Computed values

Cs2Rh2NiS4 in Cmme (-1.6% biaxial strain in the (001) plane) was studied in HSE06 hybrid DFT, where its atomic volume equals 25.2 Å³/atom. Within MACE-MPA-0 (machine-learned potential), WY6S12 in R-3, rhombohedral ((0001) in-plane biaxial strain of -0.8%) is found to have a strain energy per atom of 0.970 meV/atom and an average in-plane stress (σxx + σyy)/2 (tensile > 0) of -0.831 GPa. Within DFT (PBEsol), Hg2Ag3CuSi2S8 in P1, triclinic is found to have a CBM effective mass of 0.14 m0. SnIn4Ni3 in P4mm, tetragonal (uniaxial strain ε = +2.25% along [110]) was studied in SevenNet-0 (machine-learned potential), where its atomic volume equals 18.7 Å³/atom. BiTe in P6_3/mmc, hexagonal was studied in DFT (PBEsol), where its Fermi velocity averaged over the Fermi surface equals 4.699 10⁵ m/s. AuCuAgI2Br2 in Ama2, orthorhombic was studied in GFN1-xTB (tight binding), where its average DOS within approximately ±0.4 eV of the Fermi level equals 1.540 states/eV per atom, its Hill shear modulus equals 6.61 GPa, its VRH-averaged elastic modulus E equals 17.69 GPa, its highest Γ-point phonon frequency of the simulation cell equals 184.4 cm^-1, its total energy with respect to the C2-ordered phase equals 9.449 meV/atom and its ν (Hill average) equals 0.339. Within DFT (PBEsol), Au9CuAg2 in Cmmm (at 16 GPa) is found to have an average DOS within approximately ±0.4 eV of the Fermi level of 0.257 states/eV per atom. Within HSE06 hybrid DFT, MnK2Br4 in I4/mmm, tetragonal (same cell size and shape as Rb2MnBr4) is found to have a theoretical bandgap energy of 3.54 eV. ZnAgLaSr in Cm, monoclinic was studied in r2SCAN+SOC (remark: doubtful: it includes the strain energy of another functional's geometry), where its total energy with respect to the Amm2-ordered phase equals -3.138 meV/atom. Within DFT (PBEsol), Y6Si2PTe3 in C2/m, monoclinic ((001) in-plane biaxial strain of +3%) is found to have an atomic volume of 26.7 Å³/atom. Experiment gives RuCoFeGe (F-43m) a saturation moment per atom of 1.25 μB (5 K, isothermal magnetisation). Within r2SCAN meta-GGA, RuCoFeGe in R3m, rhombohedral is found to have a magnetic moment of 1.25 μ_B/atom. Within PET-OMAD-S (machine-learned potential), Mg2YAl in Fm-3m, cubic is found to have an enthalpy of formation of -0.05 eV atom⁻¹. Within rMS-RPBEl, In3Y6O2 in I4/mmm, tetragonal is found to have an atomic volume of 24.9 Å³/atom. HgZn5Se3Te3 in P3m1, trigonal (under 1 GPa) was studied in MACE-MPA-0 (machine-learned potential), where its atomic volume equals 27.3 Å³/atom. Within DFT (PBEsol), MnRhIr6 in Fmmm is found to have an atomic volume of 13.7 Å³/atom. Within PBEsol+SOC, Ga2Fe2O5 in P-3m1, trigonal is found to have a magnetic moment of 0.91 μ_B/atom. HfZrPt12In2 in I4/mmm (+3% biaxial strain in the (110) plane) was studied in r2SCAN meta-GGA, where its atomic volume equals 16.5 Å³/atom. Ga3InN2As2 in R3m, rhombohedral (under 12 GPa) was studied in BEEF-vdW, where its atomic volume equals 15.8 Å³/atom. Within vdW-DF-cx, PtHfO4 in Cmmm, orthorhombic (P2/m starting geometry) (remark: doubtful: it includes the strain energy of another functional's geometry) is found to have an energy per atom referenced to the I41md structure of -23.48 meV/atom. Within DFT (PBEsol), CuPt5 in Cmmm, orthorhombic is found to have a theoretical bandgap energy of 0.00 eV. Within r2SCAN meta-GGA, ZnCd4SeTe4 in Cm, monoclinic is found to have an enthalpy of formation of -0.60 eV atom⁻¹. Within rev-vdW-DF2, TaHfVS6 in R-3, rhombohedral (R-3 ordered phase, 100% dissimilar pairs) is found to have an atomic volume of 19.6 Å³/atom. Within DFT (PBE), ScCr8CoSi2 in I41/amd is found to have a largest local magnetic moment (spin contribution) of 0.720 μ_B. Within HSE06 hybrid DFT, AlIn4P3As2 in I-4m2, tetragonal is found to have a theoretical lowest direct bandgap of 1.430 eV. Within PBEsol+D3(BJ), SnMg2SiN4 in I-42m, tetragonal is found to have a theoretical bandgap energy of 1.42 eV. Au4CdAl3Ba3 in Cm, monoclinic was studied in PET-MAD-S 1.6 (machine-learned potential), where its Hill shear modulus equals 19.66 GPa, its VRH-averaged elastic modulus E equals 50.17 GPa, its ν (Hill average) equals 0.276, its polycrystalline P-wave velocity equals 2.761 km s⁻¹, its polycrystalline shear wave velocity equals 1.536 km s⁻¹ and its Debye temperature (elastic) equals 173.6 K. Within r2SCAN meta-GGA, ULi3O4 in I4/mmm, tetragonal is found to have a theoretical bandgap energy of 1.21 eV. NbFeBa2O6 in P4/mmm, tetragonal (P4/mmm starting geometry) was studied in r2SCAN meta-GGA, where its enthalpy of formation equals -2.86 eV atom⁻¹. In experiments on C26H26S2 (P-1) at ambient pressure, the volume is 9.44 Å³/atom (120 K, diffraction). C26H26S2 in P-1, triclinic (under 3 GPa) was studied in r2SCAN+D3(BJ), where its atomic volume equals 7.8 Å³/atom. Within DFT (PBEsol), AlCo3Ti2 in P4/mmm, tetragonal is found to have an average DOS within approximately ±0.2 eV of the Fermi level of 0.777 states/eV per atom, a spin polarization P close to the Fermi level of 26.87 % and a largest local magnetic moment (spin contribution) of 0.848 μ_B. Within PET-MAD-S 1.6 (machine-learned potential), ZnMo2O4 in Fd-3m, cubic (uniaxial strain ε = +1.5% along [110]) is found to have an atomic volume of 11.1 Å³/atom. Within HSE06 hybrid DFT, YLiPo2 in R-3m, rhombohedral (remark: doubtful: it includes the strain energy of another functional's geometry) is found to have an enthalpy of formation of -1.28 eV atom⁻¹.